DFT-PBEsol run on CdO8Rh4Zn [No. 216] finished: cell length a = 8.641 Å, density ρ = 7.385 g/cc, ⟨d_NN⟩ = 2.037 Å
PBE+U run on CrK2O15Ta5 [No. 65] finished: cell length a = 10.27 Å, b-axis length = 15.43 Å, unit cell dimension c = 3.883 Å
DFT-PBEsol run on hafnium titanate (HfTiO4) [No. 18] finished: static k value = 54.7; vs measured: HfTiO4 (alloy, Pbcn): static permittivity 33 (293 K, dielectric measurement at 1 kHz)
GFN1-xTB (tight binding) run on Ga4InP5 [No. 160], at 0.5 GPa finished: atomic volume = 22.8 Å^3/atom
DFT-PBE run on MgO4Zn3 [No. 38], -3% uniaxial strain along [010], other dimensions held finished: minimum optical phonon frequency ω_min at the Γ point (imaginary modes negative) = 48.74 cm^-1, mean electronic dielectric constant ε_∞ = 4.141, long-wavelength index of refraction (isotropic average) = 2.035
DFT (r2SCAN) run on BiFeO6Sr2 [No. 225] (remark: not the ground state; doubtful: it includes the strain energy of another functional's geometry) finished: formation energy per atom = -2.07 eV/atom
MACE-MPA-0 (machine-learned potential) run on germanium selenide (GeSe), two-dimensional structure (remark: doubtful: it relaxed to a cell whose proportions differ from the given one's by over 8%) finished: average two-dimensional elastic modulus E_2D = 24.02 N/m
LDA+U run on O6Pb2SnTi [No. 225] finished: incompressibility = 189 GPa
DFT-PBEsol run on ScCdInO4 [R3m], -3% biaxial strain in the (11-20) plane, other dimensions held finished: E_strained − E_unstrained = 26.92 meV atom⁻¹, mean in-plane stress σ_∥ (positive = tensile) = -10.76 GPa
PET-MAD-S 1.6 (machine-learned potential) run on HfO8Ti3 [No. 12], +2% biaxial strain in the (100) plane finished: E_strained − E_unstrained = 9.008 meV atom⁻¹, mean in-plane stress σ_∥ (positive = tensile) = 6.589 GPa
DFT-PBEsol run on H6LiSrTi [No. 216], -3% uniaxial strain along [111] finished: atomic volume = 12.0 Å^3/atom
HSE06@PBE run on As2Br2HgIn2 [No. 5] finished: theoretical min. direct gap = 1.968 eV
WC run on Mg2CdZnO4 [P3m1], +1% biaxial strain in the (11-20) plane finished: atomic volume = 13.1 Å^3/atom
HSE03 run on GeO8Pb2Si [No. 35], on the lattice of Sn2GeSiO8 finished: theoretical min. direct gap = 1.888 eV
hybrid DFT (HSE06) run on AsK2SbSn2 [No. 156], +1% uniaxial strain along [1-100] (remark: doubtful: the step to a band edge, which was taken from another method's bands, may not hold here) finished: theoretical band gap E_g = 0.37 eV
DFT-PBE run on SSe3Sn2, two-dimensional structure finished: CBM depth below vacuum = 5.37 eV
DFT (LDA) run on GeMg2N4Si [No. 7], +2.25% uniaxial strain along [100] finished: d_max from N to its first coordination shell = 2.114 Å, ⟨ε_⊥⟩ = -0.464 %
vdW-DF2 run on Se4SnTi, two-dimensional structure finished: electron work function = 6.05 eV
r2SCAN+rVV10 run on Sn2VSiGe4 [Pm], on the lattice of Sn2PbSiGe4 finished: DOS within ~0.2 eV of E_F = 0.422 states/eV per atom, near-E_F spin polarization = 41.68 %, largest single-site spin moment (m_max) = 1.469 μB
DFT-PBEsol run on Cr3NiSb4 [P-3m1] finished: formation energy per atom = 0.05 eV/atom
DFT (r2SCAN) run on CaO6SrTa2 [No. 44], -1.2% biaxial strain in the (001) plane finished: atomic volume = 12.6 Å^3/atom
DFT-PBEsol run on BGaN2 [No. 156] finished: cell length a = 2.873 Å, unit cell dimension c = 4.784 Å, density ρ = 5.269 g/cc, ⟨d_NN⟩ = 1.651 Å
DFT (r2SCAN) run on Br2HfKP [No. 187] (remark: without LO-TO splitting) finished: highest Γ-point phonon frequency = 323 cm^-1
DFT-PBE run on Si3Sn [No. 115], +1.6% biaxial strain in the (001) plane, other dimensions held finished: E_strained − E_unstrained = 5.789 meV atom⁻¹, mean in-plane stress σ_∥ (positive = tensile) = 2.435 GPa